Simulation summary

compound; symmetry; system; method; V/N [Å^3/atom]; measured
Ge2C3; R3m; -; GFN1-xTB (tight binding); 11.1; -
LaPtSbO6; P312; +0.8% biaxial strain in the (0001) plane; DFT (PBEsol); 13.9; -
BaIn2Te4; I422; -; BEEF-vdW; 40.0; -
La3Y3Bi3Te2Se; Cm; -; PET-MAD-S 1.6 (machine-learned potential); 31.9; -
wurtzite BeSe; -; under biaxial strain of +1.5% in the (11-20) plane; WC; 17.4; -
BaCrF6; R-3m; -; r2SCAN meta-GGA; 13.9; volume = 13.83 Å³/atom (diffraction)
W2IrCo; P4/mmm; -; HSEsol; 13.5; -
Zr3FeZn2; P4/mmm; -; HSEsol; 17.6; -
PtN2O2; R-3m; +1.5% biaxial strain in the (0001) plane; MACE-MPA-0+D3(BJ) (machine-learned potential); 15.1; -
double perovskite LiLa2NbO6; -; under biaxial strain of +1% in the (001) plane; r²SCAN+D3(BJ); 12.9; -
NaAgPtF6; P312; -; DFT (PBEsol); 15.3; -
Hf2S; P63/mmc; -; HSE12; 19.4; -